| compound | space group | case | functional | remark | result | experiment |
|---|---|---|---|---|---|---|
| ZnHg<sub>2</sub>S<sub>2</sub>Se(11-20) surface | P3m1, no. 156 | 4.2 Å thin film | PBE | - | EA 4.16 eV | - |
| PdInSn<sub>2</sub>(11-20) surface | P-3m1, no. 164 | 4.5 Å thin film | PBE | - | work function 4.37 eV | - |
| YScTa2O8 | P2 | - | PBE | doubtful: it includes the strain energy of another functional's geometry | enthalpy of formation -3.21 eV atom⁻¹ | - |
| Ba<sub>2</sub>MgInGe<sub>2</sub> | Pmm2, no. 25 | cadmium dopant on a magnesium site (Cd<sub>Mg</sub>), 1 of 4 replaced | r2SCAN | - | substitutional energy -0.09 eV | - |
| WMoS<sub>2</sub>Se<sub>2</sub> | Pm, no. 6 | - | rVV10 | - | Voigt–Reuss–Hill shear modulus 34.40 GPa; modulus of elasticity (Hill average) 85.14 GPa; Voigt-Reuss-Hill Poisson ratio ν<sub>VRH</sub> 0.238 | - |
| hexagonal-diamond germanium(11-20) surface | P6<sub>3</sub>/mmc, no. 194 | H-terminated 10.0 Å slab | SCAN | - | ionization potential (IP) 4.57 eV | - |
| LiAsSe<sub>2</sub>(010) surface | Cc, no. 9 | 13.5 Å thin film | PBE | - | EA 4.53 eV | - |
| CsRbSCl<sub>6</sub> | F-43m, no. 216 | selenium dopant on a sulfur site (Se<sub>S</sub>), 1 of 4 replaced | PBE | doubtful: it includes the strain energy of another functional's geometry | substitutional energy -1.22 eV | - |
| ordered Cs<sub>0.5</sub>Rb<sub>0.5</sub>O(100) surface | Imm2, no. 44 | 6.3 Å thin film | PBE+D4 | doubtful: it includes the strain energy of another functional's geometry | surface energy 0.44 J/m2 | - |
| hcp elemental gadolinium(0001) surface | - | 5.8 Å thin film | WC | - | maximum spin magnetic moment on a single atom 7.175 μ_B | - |
| titanium orthosilicate(010) surface | Cmmm, no. 65 | 12.7 Å thin film | rigid-ion Morse (force field) | - | surface energy 1.69 J/m2 | - |
| Ta3NbC3 | R3m | P substituting for C (site 2 of 3), 1 in 12 | vdW-DF-C09 | doubtful: it includes the strain energy of another functional's geometry | substitutional energy 2.16 eV | - |
| demicheleite-(Br) (bismuth thiobromide) | Pnma, no. 62 | - | HSE06+D3(BJ) | - | theoretical largest energy gap near the Fermi level 2.607 eV; theoretical E<sub>LUMO</sub> − E<sub>HOMO</sub> 2.607 eV | band gap = 1.95 eV (experimental value quoted from Springer Materials) |
| PbSn<sub>3</sub>O<sub>4</sub> | Amm2, no. 38 | 2D sheet, 2-layer | LDA | doubtful | EA 4.05 eV | - |
| Li<sub>5</sub>NbO<sub>5</sub> | C2/m, no. 12 | lead dopant on a lithium site (Pb<sub>Li</sub>) (site 2 of 3), 1 of 15 replaced | PBEsol | - | substitutional energy 4.52 eV | - |
| In<sub>2</sub>NP(11-20) surface | P3m1, no. 156 | 3.9 Å thin film | PBE | - | surface energy 0.35 J/m2 | - |
| Li2SiMoTe6 | Cm | - | LDA | - | theoretical E<sub>LUMO</sub> − E<sub>HOMO</sub> 0.176 eV | - |
| 4H-zinc monosulfide(11-20) surface | - | 7.7 Å thin film | RPBE | - | EA 3.14 eV | ZnS (cubic, F-43m): electron affinity = 3.9 eV (298 K) |
| TiNi<sub>2</sub>AuZn<sub>2</sub> | P4mm, no. 99 | - | revPBE | - | density of states within about 0.2 eV of the Fermi energy 0.765 states/eV per atom | - |
| AlTaO4 | P2/c | (001) surface, 9.8 Å film | SCAN | - | ionization potential (IP) 7.08 eV | - |
| CaMg<sub>2</sub>P<sub>2</sub>O<sub>8</sub> | R3m, no. 160 | - | PBEsol | - | mean atomic volume 10.3 Å³/atom | - |
| In<sub>3</sub>PAs<sub>2</sub> | Pmm2, no. 25 | sulfur dopant on a phosphorus site (S<sub>P</sub>), 1 of 4 replaced | PBEsol | doubtful | substitutional energy -0.21 eV | - |
| 3R-MoTe2 | R3m | sheet, 1 layer | rev-vdW-DF2 | - | average nearest-neighbour interatomic distance 2.729 Å; thickness between the outermost atoms 3.629 Å; cell parameter a 3.530 Å | - |
| copper monoxide | P4<sub>2</sub>/mmc, no. 131 | nitrogen dopant on an oxygen site (N<sub>O</sub>), 1 of 16 replaced | PBEsol | - | cell parameter a 2.895 Å; unit-cell parameter c 5.093 Å; avg. dopant–NN distance (4 neighbors) 1.889 Å; per-atom volume change ΔV/V<sub>0</sub> -0.345 % | - |